When C6H6F8O6 (C2/c, no. 15) (at 1 gigapascals) is calculated with r2SCAN+D3(BJ) (remark: doubtful), the hole mass (harmonic mean over directions) is 1.994 m_e.
We ran rVV10 on fcc Ar (Fm-3m) (+1.6% biaxial strain in the (111) plane) (remark: doubtful) and found that its hole mass (harmonic mean over directions) is 2.335 m_e.
We ran r2SCAN-L on As2SeS2O2 (C2/c, no. 15) and found that its hole mass (harmonic mean over directions) is 0.684 m_e.
We ran optB88-vdW on CuHSe (Ama2, no. 40) and found that its hole mass (harmonic mean over directions) is 0.259 m_e.
We ran PBEsol on LuCuO2 (P63/mmc, no. 194) and found that its hole mass (harmonic mean over directions) is 1.388 m_e, its shear modulus (Hill average) is 37.01 GPa, its Young's modulus (Hill average) is 101.7 GPa, its elastic constant C11 is 195.9 GPa and its elastic constant C12 is 68.22 GPa.
We ran optB88-vdW on C10H8N2O2S (P-1, no. 2) (remark: doubtful) and found that its hole mass (harmonic mean over directions) is 3.429 m_e.
When K7In5Sb4O16 (P2, no. 3) is calculated with PBEsol (remark: doubtful), the hole mass (harmonic mean over directions) is 1.014 m_e.
Experiment gives WS2 (single layer, P63/mmc) a hole mass of 0.4 m_e (monolayer, film, 110 K, ARPES). When tungsten disulphide (P-6m2, no. 187) (at 4.5 gigapascals) is calculated with rev-vdW-DF2, the hole mass (harmonic mean over directions) is 0.809 m_e.
We ran rev-vdW-DF2 on PdGeS2Se (C2/m, no. 12) ((010) plane strained biaxially by +1.5%) and found that its hole mass (harmonic mean over directions) is 1.239 m_e, its energy relative to the unstrained cell is 0.965 meV/atom and its mean in-plane stress, positive in tension is 0.541 GPa.
When Cd4SSe2Te (P-4m2) is calculated with r2SCAN, the hole mass (harmonic mean over directions) is 0.254 m_e.
We ran PBEsol on YAuSnS3 (Cmcm, no. 63) and found that its hole mass (harmonic mean over directions) is 0.335 m_e.
When MgZnPbTiO6 (R3, no. 146) is calculated with LDA, the hole mass (harmonic mean over directions) is 2.028 m_e.